orthorhombic MgAg2SiS4 [#39] by DFT-PBEsol -> mean atomic volume 21.1 A^3/atom
tetragonal intermetallic MgLa6Zn [#123] by PET-OMAD-S (machine-learned potential) -> mean atomic volume 30.1 A^3/atom
ε-Cu3Sn [#59] by DFT (r2SCAN) -> mean atomic volume 14.1 A^3/atom [lab value: volume 14.05 Å³/atom (diffraction)]
orthorhombic In2AlAs2Sb [#44], (010) plane strained biaxially by -1.2% by PET-OMat-S (machine-learned potential) -> mean atomic volume 29.2 A^3/atom
orthorhombic intermetallic FePtPdNi [#47], (010) plane strained biaxially by -1.2% by PET-OMat-S (machine-learned potential) -> mean atomic volume 13.4 A^3/atom
orthorhombic intermetallic MnSnBi [#69], (010) plane strained biaxially by -0.75% by MACE-MPA-0 (machine-learned potential) -> mean atomic volume 22.1 A^3/atom
HfWTi2Si4 [Pm] by PET-OMAD-S (machine-learned potential) -> mean atomic volume 14.9 A^3/atom
cubic CaTiO3, under 12 GPa by MACE-MPA-0 (machine-learned potential) -> mean atomic volume 11.1 A^3/atom [lab value: CaTiO3 (Pnma) at ambient pressure: volume 11.17 Å³/atom (298 K, diffraction)]
orthorhombic W5Ge3Si7 [#42], (001) plane strained biaxially by +0.75% by MACE-MPA-0 (machine-learned potential) -> mean atomic volume 14.2 A^3/atom
perovskite LaNiO3 [#167] by DFT-PBEsol -> mean atomic volume 11.0 A^3/atom [lab value: volume 11.25 Å³/atom (diffraction)]
hcp Ru by DFT (LDA) -> mean atomic volume 13.1 A^3/atom [lab value: volume 13.55 Å³/atom (diffraction)]
rhombohedral intermetallic CoPd [#166] by DFT-PBEsol -> mean atomic volume 12.8 A^3/atom